Calculated properties

Task: estimate the RPBE+SOC result for a two-dimensional structure of Hf3Se8Zr (under an in-plane biaxial strain of +2.25%).
Answer: E_vac − E_VBM 5.53 eV

Task: estimate the MACE-MPA-0 (machine-learned potential) result for Ga2Li2SeTe3 (No. 42).
Answer: formation energy per atom -0.59 eV per atom

In the lab, unstrained MnSn2 (tetragonal, I4/mcm) shows an ordered moment of 2.33 μB (for Mn, 4.2 K).
Q: What does DFT-PBE give for MnSn2 (No. 140) (under uniaxial strain of -1% in the [100] direction)?
A: The electronic DOS in a window of about ±0.2 eV centered on the Fermi energy is 0.548 states/eV per atom, the spin polarisation near the Fermi level is -27.10 %, the maximum local spin moment is 2.321 μ_B, the strain-induced change in total energy is 1.029 meV atom⁻¹ and the uniaxial stress (tension positive) is -1.523 GPa.

Q: What does Stillinger-Weber (force field) give for a two-dimensional structure of MoTe4W?
A: The min. optical phonon freq. at Γ (imag. as negative) is 87.85 cm-1.

Q: What does vdW-DF-C09 give for AgPb (No. 221)?
A: The electronic DOS in a window of about ±0.2 eV centered on the Fermi energy is 0.343 states/eV per atom, the ⟨v_F⟩ is 11.46 10⁵ m/s, the modulus of rigidity (Hill average) is 11.35 GPa, the Young's modulus E in the Hill approximation is 32.33 GPa, the elastic constant C11 is 76.20 GPa and the elastic constant C12 is 67.61 GPa.

Task: estimate the MACE-MPA-0 (machine-learned potential) result for TiNbGe2Si2 (C2).
Answer: bulk elastic modulus 173 GPa

Q: What does DFT-PBE give for O8Si3Sn (No. 25) (uniaxial [001] strain of +2%, laterally clamped)?
A: The CBM effective mass is 0.31 m₀.

Task: estimate the DFT-PBE result for CCrInN (No. 123) (same cell size and shape as InTiCN).
Answer: net magnetization 0.60 μB/atom

Q: What does MACE-MPA-0 (machine-learned potential) give for CdSnN2 (R3m) (on the lattice of ZnSnN2) (remark: without LO-TO splitting)?
A: The maximum zone-center phonon frequency (no LO-TO splitting) is 713 cm-1.

Measurements on unstrained BN (F-43m) find a volume of 5.91 Å³/atom (diffraction).
Q: What does GFN1-xTB (tight binding) give for BN (F-43m) (-0.8% biaxial strain in the (001) plane)?
A: The atomic volume is 5.8 Å³/atom.

Task: estimate the MACE-MPA-0+D3(BJ) (machine-learned potential) result for Ba3HfO9Ti2 (No. 65).
Answer: formation energy per atom -3.41 eV per atom

Q: What does DFT-PBE give for Al3GaO8Zn2 (No. 166) (remark: doubtful)?
A: The hole conductivity effective mass (directional harmonic mean) is 0.828 m₀.

Q: What does DFT-PBEsol give for N2TiZr (No. 65) (ε_biax = -1% in the (010) plane)?
A: The atomic volume is 10.5 Å³/atom.

Task: estimate the DFT-PBE result for VMoN2 (P63/mmc) (+1.6% biaxial strain in the (0001) plane).
Answer: strain component in the direction normal to (0001) -0.671 %

Q: What does DFT-PBE give for Ba2I2O (No. 72) (ε_biax = -2.25% in the (001) plane)?
A: The first-shell Ba bond distance (max.) is 2.539 Å and the strain component in the direction normal to (001) is 1.222 %.

Task: estimate the MACE-MPA-0 (machine-learned potential) result for IrSnO4 (Cmmm).
Answer: formation energy per atom -1.29 eV per atom

Task: estimate the MACE-MPA-0 (machine-learned potential) result for AlPt2 (No. 139) (remark: without LO-TO splitting).
Answer: maximum zone-center phonon frequency (no LO-TO splitting) 276 cm-1

Task: estimate the DFT-PBEsol result for a two-dimensional structure of STeW (remark: doubtful).
Answer: conduction band minimum below the vacuum level 4.43 eV

Q: What does PET-OMAD-S (machine-learned potential) give for AuCu2 (No. 164) (under uniaxial strain of -2% in the [0001] direction) (remark: without LO-TO splitting)?
A: The maximum zone-center phonon frequency (no LO-TO splitting) is 248 cm-1.

Task: estimate the DFT-PBEsol result for Ba2InO6Ta (No. 123).
Answer: elastic constant C33 235.1 GPa, elastic constant C44 74.24 GPa, ν (Hill average) 0.261, isotropic aggregate V_P 5.850 km s⁻¹, speed of sound (shear waves, polycrystal) 3.329 km s⁻¹ and Debye temperature from elastic wave velocities 454.5 K

Task: estimate the MACE-MPA-0 (machine-learned potential) result for As5ScV3 (No. 189).
Answer: formation energy per atom 0.03 eV per atom

Q: What does DFT (LDA) give for a sheet of BiSbTe3 (+6% biaxial strain in its plane)?
A: The mean nearest-neighbor separation is 3.080 Å, the thickness d from the bottommost to the topmost atom is 6.931 Å, the shortest Bi–neighbor distance in the first coordination shell is 3.074 Å and the first-shell Bi bond distance (max.) is 3.245 Å.

Q: What does DFT-PBE give for GeO8SiZn4 (No. 82) (remark: doubtful: it includes the strain energy of another functional's geometry)?
A: The formation energy per atom is -1.72 eV per atom.

Q: What does DFT-r2SCAN give for AlBP2 (No. 156) (ε_biax = -2% in the (0001) plane)?
A: The calculated E_g^dir is 1.372 eV.

Q: What does DFT-PBEsol give for tetragonal BLiO2 (under uniaxial strain of -0.5% in the [001] direction)?
A: The static dielectric constant is 7.8.

Experimentally, MgO3Si (perovskite, Pnma) has a shear modulus of 177 GPa (298 K, Brillouin scattering). Experimentally, MgO3Si (phase not stated) has a Young's modulus of 90 GPa (ceramic).
Task: estimate the MACE-MPA-0 (machine-learned potential) result for MgO3Si (No. 161).
Answer: modulus of rigidity (Hill average) 133.8 GPa, Young's modulus E in the Hill approximation 332.8 GPa, elastic constant C11 447.0 GPa, elastic constant C12 151.6 GPa, elastic constant C13 99.83 GPa and elastic constant C33 367.5 GPa

In experiments on unstrained Cu2O (phase not stated), the band gap is 2.0 eV (298 K, bulk, approximate value).
Q: What does PBE+D3 give for Cu2O (R-3m) (+1.2% uniaxial strain along [1-100])?
A: The calculated E_gap is 1.10 eV.

Task: estimate the DFT-r2SCAN result for MoW7 (No. 12) (ε_biax = +1.2% in the (001) plane).
Answer: unit-cell edge length a 5.548 Å, b 9.064 Å, c-axis lattice parameter 5.445 Å, mass per unit volume 17.82 g cm⁻³, mean nearest-neighbor separation 2.722 Å and shortest W–neighbor distance in the first coordination shell 2.720 Å

Q: What does DFT-PBE give for HfS8TiZr2 (No. 21) ((100) plane strained biaxially by +3%, remaining dimensions unchanged)?
A: The calculated E_g^dir is 0.352 eV.

Q: What does DFT-PBEsol give for EuSrVO4 (I4mm) (+1% uniaxial strain along [100])?
A: The maximum local spin moment is 6.416 μ_B, the strain-induced change in total energy is 0.849 meV atom⁻¹ and the uniaxial stress (tension positive) is 2.305 GPa.

When AlRu (Pm-3m) is measured, the density is 7.95 g/cm³ (B2) and a = 2.992 Å (quoted from Fleischer et al.).
Q: What does DFT-PBE give for CsCl-type AlRu?
A: The mass per unit volume is 7.845 g cm⁻³, the mean nearest-neighbor separation is 2.601 Å, the unit-cell edge length a is 3.004 Å and the average of the 8 shortest interatomic distances from the Ru site is 2.601 Å.

Q: What does DFT-PBEsol give for GeO4Zr (No. 13)?
A: The formation energy per atom is -2.47 eV per atom.